hybrid DFT (HSE06) gives Si₃Ge₃N₈ [Pm, monoclinic] a theoretical band gap E_g of 4.9 eV.
DFT-PBE gives a neutral molybdenum antisite on the aluminum site (Mo_Al) (site 2 of 5) in W-Mo-Al compound WMoAl₁₀ [P312, trigonal] (36-atom cell, from the pure elements) an energy of formation of 0.6 eV.
DFT-PBEsol gives a (110) thin film of Sc-Pt-Zn compound Sc₂PtZn (about 9 Å thick, with Mg for the outermost Sc) an electron work function of 3.9 eV.
PET-OMat-S+D3(BJ) (machine-learned potential) gives the (10-10) surface of wurtzite CdTe [P63mc] (12.1 Å film) a surface energy per unit area of 0.3 J/m2.
CHGNet 0.3.0 (machine-learned potential) predicts that Al2InGaP4 [P-42m] has an average volume per atom of 22 A^3/atom.
PBE+D3(BJ) gives hafnium titanium sulfide (HfTiS₄) [P2/m, monoclinic] an average volume per atom of 20 A^3/atom.
DFT (r2SCAN) predicts that the Au-Cd-In-Sn compound Au₂CdInSn [P6̄m2, hexagonal] has a density of states within about 0.4 eV of the Fermi energy of 0.331 states/eV per atom.
PBE0@PBE gives demicheleite-(I) (BiSI) [Pnma, orthorhombic] a theoretical minimum direct band gap of 3.340 eV. Measurements on it find a smallest direct gap of 1.63 eV (room-temperature photoluminescence peak).
DFT (r2SCAN) gives a neutral antimony vacancy (V_Sb) (site 1 of 2) in a sheet of GeSb₂Te₄ (28-atom cell, from the pure elements) (remark: doubtful: it includes the strain energy of another functional's geometry) an energy of formation of 0.9 eV.
vdW-DF2 predicts that the (010) surface of tantalum oxide (Ta₂O₅) [Cmmm, orthorhombic] (13.1 Å film) has a theoretical minimum direct band gap of 1.938 eV. When bulk Ta2O5 (Amm2) is measured, the band gap is 4.0 eV (powder, diffuse reflectance).
DFT-PBEsol gives P substituting for O (next to 2 Zr) in Ba2ZrSnO6 [P4/mmm] (1 in 24) a net magnetic moment of the simulation cell (spin only) of 1 μ_B and a largest local spin magnetic moment μ_spin of 0.302 μ_B.
DFT-PBEsol predicts that the (100) surface of gallium aluminum antimonide (GaAl₄Sb₅) [Imm2, orthorhombic] (6.5 Å film) has a mean nearest-neighbour distance of 2.662 Å, a slab thickness between the outermost nuclei of 4.883 Å and a shortest interatomic distance d_min of 2.639 Å.
DFT-PBEsol predicts that a boron-on-carbon substitution (B_C) (next to 3 Nb and 3 Ta) in titanium niobium tantalum carbide (Ti₂NbTa₂C₅) [R3m, rhombohedral] (6.67% B) has a density of states within about 0.4 eV of the Fermi energy of 0.297 states/eV per atom.
PBE+D3(BJ) gives a mercury-on-indium substitution (Hg_In) (site 3 of 4) in In₄Se₃S [P3m1, trigonal] (1 in 16) a lattice parameter a of 4.016 Å, a lattice constant c of 16.20 Å, a doped-site bond distance d_avg, averaged over the 4 nearest neighbours of 2.663 Å and a change in average atomic volume of -0.819 %.
SevenNet-0+D3(BJ) (machine-learned potential) gives Al₄GaP₃Sb₂ [R3m, rhombohedral] an elastic stiffness coefficient c44 of 15.17 GPa, a ν (Hill average) of 0.349, a calculated Vickers hardness (empirical relation) of 3.352 GPa, a longitudinal sound velocity v_l (polycrystalline) of 5.103 km s⁻¹, a v_t (polycrystal) of 2.457 km s⁻¹ and an elastic Debye temperature θ_D of 288.2 K.
RPBE gives the (010) surface of lautite (CuAsS) [Pnma, orthorhombic] (5.6 Å film) a surface energy per unit area of 0.3 J/m2.